Formula, Symmetry, Case, experiment, Theory, Remark, Result
MnIr3Al2, P-3m1, -, -, HISS, -, N(E) within ~0.4 eV of EF 0.169 states/eV per atom; spin polarization near the Fermi level 32.97 %; maximum site-projected spin moment 4.238 Bohr magnetons
AuCa₂Pt₃, "R-3m, No. 166", -, -, r²SCAN, -, wavenumber of the lowest-lying optical phonon at the Brillouin zone centre (negative if imaginary) 52.73 cm⁻¹
L12 FeNi₃, "Pm-3m, No. 221", -2% uniaxial strain parallel to [110], unstrained FeNi3 (Pm-3m): volume 11.14 Å³/atom (diffraction), EAM (force field), -, cell volume per atom 11.0 Å3/atom
LiGaSe2, I-42d, -, -, PET-OMat-S+D3(BJ) (machine-learned potential), without LO-TO splitting, highest phonon wavenumber at q = 0 (without LO–TO splitting) 369 cm⁻¹